With HSE12s, we obtain for a two-dimensional crystal of Mo2SSe2Te a calculated widest gap near the Fermi level of 1.693 eV and a calculated gap between filled and empty levels of 1.693 eV. With HSEsol, we obtain for a substitutional Te impurity at the I site (1-fold site) in AgTl2I3 (No. 148) (1/18 substitution) a calculated widest gap near the Fermi level of 2.161 eV, a calculated gap between filled and empty levels of 0.000 eV, a net spin moment of the cell of 1 μB and a largest spin moment on one atom of 0.395 μB. Calculations on KMg2Cd2As3 (No. 166) with HSEsol yield a calculated widest gap near the Fermi level of 0.780 eV and a calculated gap between filled and empty levels of 0.780 eV. With rev-vdW-DF2, we obtain for a substitutional Br impurity at the O site (site 3 of 3) in thortveitite-type indium disilicate (1/28 substitution) a calculated widest gap near the Fermi level of 2.509 eV and a calculated gap between filled and empty levels of 0.000 eV. With optPBE-vdW, we obtain for a substitutional Pb impurity at the Cu site in BaLaCuS3 (No. 62) (1/8 substitution) a calculated widest gap near the Fermi level of 0.947 eV and a calculated gap between filled and empty levels of 0.000 eV. With HISS+SOC, we obtain for a substitutional Au impurity at the Cu site in stannite CZTS (1/10 substitution) a calculated widest gap near the Fermi level of 1.692 eV and a calculated gap between filled and empty levels of 1.692 eV. With PBE0, we obtain for a substitutional Ir impurity at the Si site in stishovite (silica) (1/16 substitution) a calculated widest gap near the Fermi level of 3.538 eV, a calculated gap between filled and empty levels of 2.540 eV, a net spin moment of the cell of 1 μB and a largest spin moment on one atom of 0.697 μB. Experimentally, undoped SiO2 (P42/mnm) has an optical gap of 8.75 eV (single crystal, 290 K, optical absorption threshold). Calculations on a neutral Cs-site vacancy (next to 6 H) in Cs5H4Br (No. 12) (30-atom simulation cell) with HSE06 yield a calculated widest gap near the Fermi level of 3.703 eV, a calculated gap between filled and empty levels of 0.000 eV, a net spin moment of the cell of 1 μB and a largest spin moment on one atom of 0.159 μB. Calculations on CaMn2SnO6 (No. 146) with TPSSh (remark: doubtful) yield a calculated widest gap near the Fermi level of 0.979 eV. Calculations on a substitutional In impurity at the Ga site (next to 3 As and 1 Sb) in Ga5Al2As3Sb4 (No. 44) (1/10 substitution) with HSE06 yield a calculated widest gap near the Fermi level of 0.701 eV and a calculated gap between filled and empty levels of 0.701 eV. Calculations on neutral Ge on the Ni site in NiIn2GeO6 (No. 146) (40-atom simulation cell) with PBEsol (remark: doubtful) yield a calculated widest gap near the Fermi level of 0.202 eV. Calculations on a substitutional Nb impurity at the Ti site in BaTiS4 (No. 15) (1/8 substitution) with HSE06 yield a calculated widest gap near the Fermi level of 1.270 eV, a calculated gap between filled and empty levels of 1.270 eV, a net spin moment of the cell of 1 μB and a largest spin moment on one atom of 0.564 μB. With HSE06, we obtain for Bi substituting for Sb (8-fold site) in RbSb (P21/c) (1 in 16) a calculated widest gap near the Fermi level of 1.133 eV and a calculated gap between filled and empty levels of 1.133 eV. In the lab, undoped RbSb (P212121) shows a band gap of 0.88 eV. With B3LYP, we obtain for a substitutional Cs impurity at the K site in FrK2As (No. 225) (1/16 substitution) a calculated widest gap near the Fermi level of 1.212 eV and a calculated gap between filled and empty levels of 1.212 eV. With vdW-DF2, we obtain for a substitutional C impurity at the N site (next to 4 Ti) in ZrTi2N2O3 (No. 12) (1/12 substitution) (remark: doubtful) a calculated widest gap near the Fermi level of 1.154 eV. With HSE06, we obtain for a substitutional B impurity at the C site in K2NaAg3C6N6 (No. 162) (1/12 substitution) a calculated widest gap near the Fermi level of 2.463 eV, a calculated gap between filled and empty levels of 1.151 eV, a net spin moment of the cell of 1 μB and a largest spin moment on one atom of 0.103 μB. With DSH, we obtain for Na4Zr2Ge4SO13 (No. 1) a calculated widest gap near the Fermi level of 6.519 eV and a calculated gap between filled and empty levels of 6.519 eV. With HSE06, we obtain for Be substituting for Hg in HgO (P3221) (8.33% Be) a calculated widest gap near the Fermi level of 2.161 eV and a calculated gap between filled and empty levels of 2.161 eV. In the lab, undoped HgO (Pnma) shows a band gap of 1.9 eV (powder). Calculations on La substituting for Zr in ZrGe2O6 (C2/c) (1 in 4) with HSE06 yield a calculated widest gap near the Fermi level of 5.004 eV, a calculated gap between filled and empty levels of 0.416 eV, a net spin moment of the cell of 1 μB and a largest spin moment on one atom of 0.346 μB. Calculations on a substitutional Bi impurity at the Sn site in SnSi5C6 (No. 115) (1/4 substitution) with HSE06 yield a calculated widest gap near the Fermi level of 1.822 eV and a calculated gap between filled and empty levels of 0.000 eV. With PBEsol, we obtain for Sn2Ge3Te5 (Cm) a calculated widest gap near the Fermi level of 0.308 eV and a calculated gap between filled and empty levels of 0.308 eV. With DD-r²SCANH+SOC, we obtain for neutral In on the Sc site (site 2 of 2) in Sc2InAl2N5 (No. 44) (50-atom simulation cell) a calculated widest gap near the Fermi level of 3.018 eV and a calculated gap between filled and empty levels of 3.018 eV. Calculations on Pb substituting for Bi (next to 3 Bi and 3 Se) in SnBiSe (P3m1) (1 in 8) with r²SCAN yield a calculated widest gap near the Fermi level of 0.202 eV and a calculated gap between filled and empty levels of 0.000 eV. Calculations on a neutral Li-site vacancy in Li2CrF6 (No. 136) (36-atom simulation cell) with PBEsol yield a calculated widest gap near the Fermi level of 1.807 eV and a calculated gap between filled and empty levels of 0.000 eV. Calculations on Cd8STe7 (Amm2) with r²SCAN+D3(BJ) yield a calculated widest gap near the Fermi level of 1.034 eV and a calculated gap between filled and empty levels of 1.034 eV. Calculations on a neutral O-site vacancy (site 1 of 3) in KBOC (K3B6O10Cl) (No. 160) (60-atom simulation cell) with PBEsol+D3 yield a calculated widest gap near the Fermi level of 3.859 eV and a calculated gap between filled and empty levels of 3.859 eV. Calculations on a substitutional Sr impurity at the Ca site in Ca2Bi2Se5 (No. 164) (1/8 substitution) with DD-RSH-CAM yield a calculated widest gap near the Fermi level of 1.536 eV and a calculated gap between filled and empty levels of 1.536 eV. Calculations on CaNi4O8 (No. 166) with HSE06 (remark: doubtful) yield a calculated widest gap near the Fermi level of 1.485 eV. With PBEsol, we obtain for Ag3InTiSe4 (No. 215) a calculated widest gap near the Fermi level of 1.206 eV and a calculated gap between filled and empty levels of 1.206 eV. With MS-PBEl, we obtain for Mn substituting for Sc in ScInTe3 (Cc) (1 in 6) a calculated widest gap near the Fermi level of 0.537 eV and a calculated gap between filled and empty levels of 0.000 eV. With HSE06, we obtain for Ge substituting for Si in wadsleyite (Mg2SiO4) (Imma) (1 in 4) a calculated widest gap near the Fermi level of 6.025 eV and a calculated gap between filled and empty levels of 6.025 eV. Experiment gives undoped Mg2SiO4 (forsterite, Pnma) a band gap of 8.7 eV (300 K, normal-incidence specular reflectance). With HSE06, we obtain for a substitutional Ag impurity at the Mg site in α-PbO2-type magnesium fluoride (1/8 substitution) a calculated widest gap near the Fermi level of 4.478 eV, a calculated gap between filled and empty levels of 2.451 eV, a net spin moment of the cell of 1 μB and a largest spin moment on one atom of 0.688 μB. Measurements on undoped MgF2 (P42/mnm) find a band gap of 12.2 eV.